Computed values

r2SCAN gives AuCu3-type Pt3Lu an atomic volume of 16.6 Å³ per atom. In the lab, it shows a volume of 16.33 Å³/atom (diffraction).
r²SCAN+rVV10 gives Ni(NH3)2C2O4 (C2/m) an atomic volume of 9.0 Å³ per atom.
r2SCAN predicts that Gd3CuO6 (gadolinium copper oxide) (P-1) has an atomic volume of 13.4 Å³ per atom.
r2SCAN gives Fe2Pr2Si2C (C2/m) an atomic volume of 17.6 Å³ per atom.
r2SCAN gives Ti2CuIn (I4/mmm) an atomic volume of 16.6 Å³ per atom.
r2SCAN gives Ti4SiC2 (Cmcm) an atomic volume of 12.7 Å³ per atom.
r2SCAN gives Cu2SiS3 (P21/c) an atomic volume of 18.4 Å³ per atom.
r2SCAN predicts that Ti2VC3 (titanium vanadium carbide) (Immm) has an atomic volume of 9.7 Å³ per atom.